Calculated properties

According to PBEsol, rhombohedral Sn6CuAg5 [R-3] has an average volume per atom of 21.8 Å³ per atom. At the MACE-MPA-0 (machine-learned potential) level, tetragonal Zr2PtNi2 [P4/mbm] shows an average volume per atom of 16.2 Å³ per atom. At the r2SCAN+D3(BJ) level, cubic WSTe [F-43m] shows an average volume per atom of 22.2 Å³ per atom. At the r2SCAN+rVV10 level, triclinic NiTa2F12 [P-1] shows an average volume per atom of 12.9 Å³ per atom. At the r2SCAN level, tetragonal CrPdAg2 [P4/mmm] shows an average volume per atom of 16.2 Å³ per atom. At the r2SCAN level, monoclinic Ba2SiSeS4 [Cm] shows an average volume per atom of 28.0 Å³ per atom. At the PBEsol level, orthorhombic Sr2CuO2F2 [Fmmm] shows an average volume per atom of 14.1 Å³ per atom. At the r2SCAN+D3(BJ)+SOC level, rhombohedral ScIr2Ga4 [R-3m] shows an average volume per atom of 15.8 Å³ per atom. According to SevenNet-0 (machine-learned potential), orthorhombic TiNi5 [Cmmm] has an average volume per atom of 11.3 Å³ per atom. According to r2SCAN+rVV10, trigonal Mo2Ru3Ni [P3m1] has an average volume per atom of 13.7 Å³ per atom. At the r2SCAN level, Rh2CuNiAl2 [Fmm2] shows an average volume per atom of 15.3 Å³ per atom. According to PBEsol, monoclinic NaO2Cl [C2/c] has an average volume per atom of 15.0 Å³ per atom. At the HISS level, monoclinic ZrTaTiWC4 [Cm] shows an average volume per atom of 10.8 Å³ per atom. At the PBEsol level, KNa2Au3C6 [C2/m] shows an average volume per atom of 19.9 Å³ per atom. At the PBEsol level, monoclinic Au8Ga2Sb [C2/m] shows an average volume per atom of 17.8 Å³ per atom. Experiment gives AgInS2 (I-42d) a volume of 24.16 Å³/atom (diffraction). At the r2SCAN level, chalcopyrite AgInS2 shows an average volume per atom of 24.6 Å³ per atom. At the r2SCAN level, In2B4SbAs5 [Cm] shows an average volume per atom of 19.8 Å³ per atom. According to PBEsol, BiSb7O14 [P1] has an average volume per atom of 14.5 Å³ per atom. At the MACE-MPA-0 (machine-learned potential) level, Fe2PtNi5 [Pbam] shows an average volume per atom of 11.8 Å³ per atom. According to PBEsol, orthorhombic ordered K1.25Na0.75O [Imm2] has an average volume per atom of 21.6 Å³ per atom. According to MACE-MPA-0 (machine-learned potential), orthorhombic BaAuAs [Cmcm] has an average volume per atom of 28.2 Å³ per atom. According to r2SCAN, orthorhombic Sr2La2O5 [Cmce] has an average volume per atom of 16.0 Å³ per atom. According to PBEsol, MoMnFeGa [F-43m] has an average volume per atom of 12.1 Å³ per atom. According to SOGGA11, rhombohedral RbNa2Au3BiSb [R3m] has an average volume per atom of 29.1 Å³ per atom. At the LDA level, monoclinic Ag2Au6Ga2Sb [Cm] shows an average volume per atom of 17.1 Å³ per atom. At the PBEsol level, tetragonal Ti2RuSi2 [P4/mbm] shows an average volume per atom of 14.3 Å³ per atom. According to r2SCAN, Ni6CoPt [P-6m2] has an average volume per atom of 11.3 Å³ per atom. According to PBEsol+D3, monoclinic GeSi2N4 [P2_1/m] has an average volume per atom of 11.1 Å³ per atom. At the PBEsol level, trigonal BaSrAg2Zn2 [P-3m1] shows an average volume per atom of 26.1 Å³ per atom. Measurements on AgBi2S3Cl (P21/m) find a volume of 23.39 Å³/atom (diffraction). At the PET-OMat-S (machine-learned potential) level, monoclinic AgBi2S3Cl [P2_1/m] shows an average volume per atom of 24.1 Å³ per atom. According to PET-OMat-S (machine-learned potential), cubic NbRhCoGa [F-43m] has an average volume per atom of 14.5 Å³ per atom. At the r2SCAN level, cubic NaBa2O6At [Fm-3m] shows an average volume per atom of 15.3 Å³ per atom.